HSE06@PBE run on ordered W₀.₅Mo₀.₅O₂ (space group P6̄m2), Oᵢ⁰, 24-atom cell finished: calculated largest gap near EF = 1.347 eV, calculated HOMO-LUMO gap = 1.347 eV
HSE06@PBE run on ordered GaAs₀.₇₅P₀.₂₅ (space group P4̄3m) finished: calculated largest gap near EF = 1.583 eV, calculated HOMO-LUMO gap = 1.583 eV [experiment: GaAs0.75P0.25 (alloy, F-43m): band gap 1.72 eV (film, photoluminescence)]